{"compound": "Cu3MgSi4O12", "space_group": "P-1", "method": "r2SCAN+U", "remark": "the magnetic order is undecided", "maximum local magnetic moment [μ_B]": 0.76, "magnetization [T]": 0.05, "ferromagnetic stabilization energy relative to the lowest competing magnetic order [meV per magnetic atom]": -1}
{"compound": "orthorhombic Co1 Ge2 Ni2", "space_group": "Pmma", "method": "r2SCAN", "maximum local magnetic moment [μ_B]": 0.86, "magnetization [T]": 0.00, "abs(P(EF)) [%]": 0.00, "ferromagnetic stabilization energy relative to the lowest competing magnetic order [meV per magnetic atom]": -24.8}
{"compound": "Sr2CoSe4", "space_group": "P21/c", "method": "r2SCAN", "remark": "the magnetic order is undecided", "maximum local magnetic moment [μ_B]": 0.23, "magnetization [T]": 0.01, "abs(P(EF)) [%]": 23, "ferromagnetic stabilization energy relative to the lowest competing magnetic order [meV per magnetic atom]": 0.0}
{"compound": "orthorhombic Fe4 Si5 V2", "space_group": "Ibam", "method": "r2SCAN", "remark": "the magnetic order is undecided", "maximum local magnetic moment [μ_B]": 1.67, "magnetization [T]": 0.32, "abs(P(EF)) [%]": 25, "ferromagnetic stabilization energy relative to the lowest competing magnetic order [meV per magnetic atom]": -1}
{"compound": "orthorhombic Al10 Cd3 Cu2 Fe9 Mg4", "space_group": "Pmmm", "method": "r2SCAN+rVV10", "maximum local magnetic moment [μ_B]": 2.15, "magnetization [T]": 0.00, "abs(P(EF)) [%]": 0.00, "ferromagnetic stabilization energy relative to the lowest competing magnetic order [meV per magnetic atom]": -50}
{"compound": "monoclinic Co2 Ge5 Mn3", "space_group": "C2/m", "method": "r2SCAN", "maximum local magnetic moment [μ_B]": 3.25, "magnetization [T]": 0.00, "abs(P(EF)) [%]": 0.00, "ferromagnetic stabilization energy relative to the lowest competing magnetic order [meV per magnetic atom]": -17}
{"compound": "monoclinic Na1 Nd1 O6 Pb1 Rh1", "space_group": "P21", "method": "r2SCAN", "remark": "4f moments left out", "maximum local magnetic moment [μ_B]": 0.59, "magnetization [T]": 0.00, "abs(P(EF)) [%]": 0.00, "ferromagnetic stabilization energy relative to the lowest competing magnetic order [meV per magnetic atom]": -4.1}
{"compound": "orthorhombic Co1 O2 Sr1", "space_group": "Pmn21", "method": "r2SCAN", "maximum local magnetic moment [μ_B]": 2.33, "magnetization [T]": 0.00, "ferromagnetic stabilization energy relative to the lowest competing magnetic order [meV per magnetic atom]": -70.2}
{"compound": "AgNbSiS4", "space_group": "Amm2", "method": "r2SCAN+rVV10", "maximum local magnetic moment [μ_B]": 0.28, "magnetization [T]": 0.00, "abs(P(EF)) [%]": 1, "ferromagnetic stabilization energy relative to the lowest competing magnetic order [meV per magnetic atom]": -13}
{"compound": "monoclinic Ga2 Ni2 O5", "space_group": "P2", "method": "r2SCAN+U", "remark": "the magnetic order is undecided", "maximum local magnetic moment [μ_B]": 1.70, "magnetization [T]": 0.07, "ferromagnetic stabilization energy relative to the lowest competing magnetic order [meV per magnetic atom]": -51}
{"compound": "orthorhombic O6 Ru2 Sr1", "space_group": "Pnma", "method": "r2SCAN", "maximum local magnetic moment [μ_B]": 1.25, "magnetization [T]": 0.00, "ferromagnetic stabilization energy relative to the lowest competing magnetic order [meV per magnetic atom]": -229, "experiment": "O6 Ru2 Sr1 (P-31m): ordered moment = 1.4 μB (for Ru, roughly)"}
{"compound": "Ga2RuO3(O2)2", "space_group": "C2/m", "method": "r2SCAN+rVV10", "maximum local magnetic moment [μ_B]": 0.56, "magnetization [T]": 0.00, "ferromagnetic stabilization energy relative to the lowest competing magnetic order [meV per magnetic atom]": -54}
{"compound": "orthorhombic Al2 Fe1 Lu1", "space_group": "Cmcm", "method": "PBEsol", "maximum local magnetic moment [μ_B]": 0.72, "magnetization [T]": 0.12, "abs(P(EF)) [%]": 16, "ferromagnetic stabilization energy relative to the lowest competing magnetic order [meV per magnetic atom]": 5}
{"compound": "triclinic Mo5 Na3 O24 Ru3", "space_group": "P1", "method": "r2SCAN+U", "maximum local magnetic moment [μ_B]": 1.19, "magnetization [T]": 0.00, "ferromagnetic stabilization energy relative to the lowest competing magnetic order [meV per magnetic atom]": -132.5}
{"compound": "orthorhombic Al1 Co2 U2", "space_group": "Immm", "method": "r2SCAN", "maximum local magnetic moment [μ_B]": 1.49, "magnetization [T]": 0.00, "abs(P(EF)) [%]": 0.00}
{"compound": "triclinic Br2 Cs1 Mn2 Sb1", "space_group": "P-1", "method": "r2SCAN+rVV10", "maximum local magnetic moment [μ_B]": 4.34, "magnetization [T]": 0.00, "abs(P(EF)) [%]": 0.00, "ferromagnetic stabilization energy relative to the lowest competing magnetic order [meV per magnetic atom]": -132}
{"compound": "monoclinic F1 Mn1 Se3 V1", "space_group": "C2/m", "method": "r2SCAN+rVV10", "maximum local magnetic moment [μ_B]": 3.44, "magnetization [T]": 0.51, "abs(P(EF)) [%]": 93, "ferromagnetic stabilization energy relative to the lowest competing magnetic order [meV per magnetic atom]": 7}
{"compound": "orthorhombic Ga1 In1 O6 V2", "space_group": "Pna21", "method": "r2SCAN+U", "maximum local magnetic moment [μ_B]": 1.46, "magnetization [T]": 0.00, "ferromagnetic stabilization energy relative to the lowest competing magnetic order [meV per magnetic atom]": -18}
{"compound": "monoclinic Cr1 Ga4 Ge1", "space_group": "C2", "method": "r2SCAN", "maximum local magnetic moment [μ_B]": 1.46, "magnetization [T]": 0.00, "abs(P(EF)) [%]": 0.00, "ferromagnetic stabilization energy relative to the lowest competing magnetic order [meV per magnetic atom]": -21}
{"compound": "tetragonal Mn9 Ta8 Zr2", "space_group": "I4/mmm", "method": "r2SCAN", "maximum local magnetic moment [μ_B]": 3.22, "magnetization [T]": 0.00, "abs(P(EF)) [%]": 0.00, "ferromagnetic stabilization energy relative to the lowest competing magnetic order [meV per magnetic atom]": -24}
{"compound": "orthorhombic Po1 Te3 V4", "space_group": "Pmm2", "method": "r2SCAN+rVV10", "maximum local magnetic moment [μ_B]": 2.53, "magnetization [T]": 0.00, "ferromagnetic stabilization energy relative to the lowest competing magnetic order [meV per magnetic atom]": -154}
{"compound": "Fe2AlSb", "space_group": "P-3m1", "method": "r2SCAN+rVV10", "remark": "the magnetic order is undecided", "maximum local magnetic moment [μ_B]": 2.63, "magnetization [T]": 0.84, "abs(P(EF)) [%]": 17, "ferromagnetic stabilization energy relative to the lowest competing magnetic order [meV per magnetic atom]": -1}
{"compound": "Co5AlSi2", "space_group": "P4/mmm", "method": "r2SCAN", "maximum local magnetic moment [μ_B]": 1.99, "magnetization [T]": 0.81, "abs(P(EF)) [%]": 26, "ferromagnetic stabilization energy relative to the lowest competing magnetic order [meV per magnetic atom]": 32}
{"compound": "tetragonal Mn1 P2 S1 Zr1", "space_group": "I4/mmm", "method": "r2SCAN+rVV10", "maximum local magnetic moment [μ_B]": 4.08, "magnetization [T]": 0.00, "abs(P(EF)) [%]": 0.00, "ferromagnetic stabilization energy relative to the lowest competing magnetic order [meV per magnetic atom]": -12}